Compound  Space group  Case  experiment  Functional  Remark  Result
In4AlGaN6  Pm  +2% uniaxial strain along [100]  -  DD-r2SCANH  -  calculated band gap 1.35 eV
HfTiSe2Te2  P2/m  +2% uniaxial strain along [010]  -  HSE06+D3(BJ)  -  calculated band gap 0.00 eV
LiScSeTe  R3m  -  -  PBEsol on HSE06 bands with spin–orbit coupling  -  μ_n (directional avg., T = 300 K) 54.93 cm²/Vs; μ_e in the basal plane at room temperature 61.33 cm²/Vs; mobility of electrons parallel to the c axis at room temperature 42.14 cm²/Vs; p-type carrier mobility at room temperature (orientational average) 87.82 cm²/Vs; basal-plane hole mobility at room temperature 123.0 cm²/Vs; hole mobility parallel to c at room temperature 17.40 cm²/Vs
ordered Sn0.125Ge0.25Si0.625  Pmm2  biaxial ε_∥ = -3.6%, (100) plane  -  GFN1-xTB (tight binding)  -  lowest zone-center optical phonon frequency (negative if imaginary) 39.39 cm⁻¹
Zr3ScAg4Ga4  C2/m  -  -  PET-OMat-S (machine-learned potential)  -  polycrystalline shear modulus in the Voigt-Reuss-Hill approximation 41.03 GPa; aggregate Young's modulus Y (VRH) 107.5 GPa; max. Γ phonon freq. (computed cell) 224.7 cm⁻¹; energy of mixing ΔE_mix (reference states: ScAgGa and ZrAgGa, both in space group P63/mmc) 0.877 meV atom⁻¹; Poisson's ratio (Hill) 0.310; polycrystalline longitudinal sound velocity 4.411 km/s
ZrTiW4  F-43m  -  -  PET-OMAD-S (machine-learned potential)  -  cell volume per atom 17.5 Å³/atom
BaIn2O4  Fd-3m  at 4.5 GPa  BaIn2O4 (monoclinic, P21/c) at ambient pressure: band gap = 2.8 eV (powder, diffuse reflectance)  DFT-HSE06  -  calculated band gap 3.23 eV
L12 FeCu3  Pm-3m  -  -  DFT-PBEsol  not the ground state  heat of formation 0.24 eV atom⁻¹